Calculated properties

| formula | space group | system | theory | remark | result | experiment |
|---|---|---|---|---|---|---|
| RbKAgP | P2_1/m, no. 11 | - | PBEsol | - | polycrystalline shear modulus in the Voigt-Reuss-Hill approximation 11.32 GPa; VRH Young's modulus 29.28 GPa; Hill-averaged Poisson ratio 0.293; longitudinal wave speed cL in a polycrystal 3.187 km s⁻¹; shear sound speed (polycrystalline) 1.726 km s⁻¹; θD from the mean sound velocity 187.2 K | - |
| SiO2 | R32, no. 155 | at p = 20 GPa | PBEsol | - | lowest q = 0 optical phonon frequency ν_opt (minus sign if imaginary) -147.9 cm^-1 | - |
| TiIr7 | Fm-3m | +2% biaxial strain in the (001) plane, other dimensions held | HSE06 | - | theoretical bandgap 0.00 eV | - |
| BaAu2SnS2Se2 | C2, no. 5 | in the BaAg2SnS2Se2 lattice | r2SCAN | without LO-TO splitting | highest-frequency Γ mode without LO–TO splitting 332 cm^-1 | - |
| Au4Se4BrCl3 | P1, no. 1 | - | PET-OMAD-S+D3(BJ) (machine-learned potential) | - | shear sound speed (polycrystalline) 1.169 km s⁻¹; θD from the mean sound velocity 135.0 K | - |
| Pt2CuGa2 | P-3m1, no. 164 | - | r2SCAN | - | heat of formation -0.51 eV/atom | - |
| NbIrGe | P-6m2, no. 187 | - | vdW-DF-cx | - | mean atomic volume 15.5 Å³ per atom | NbIrGe (Pnma): volume 15.52 Å³/atom (diffraction) |
| BaMgGa2Al | I-4m2, no. 119 | - | PET-MAD-S 1.6 (machine-learned potential) | - | second-order elastic constant C44 47.36 GPa; Hill-averaged Poisson ratio 0.186; longitudinal wave speed cL in a polycrystal 4.499 km s⁻¹; shear sound speed (polycrystalline) 2.793 km s⁻¹; θD from the mean sound velocity 318.5 K | - |